Calculated properties

V₃C₂ (R-3c, rhombohedral) by LDA → density of states within about 0.4 eV of the Fermi level 0.586 states/eV per atom
YMn₆Ge₆ (P6/mmm, hexagonal) by PBEsol+SOC → density of states within about 0.4 eV of the Fermi level 0.568 states/eV per atom, largest spin moment on one atom 2.071 μB, largest orbital moment on one atom, in size 0.024 μB; vs expt.: ordered moment = 1.98 μB (for Mn, 2 K, neutron diffraction)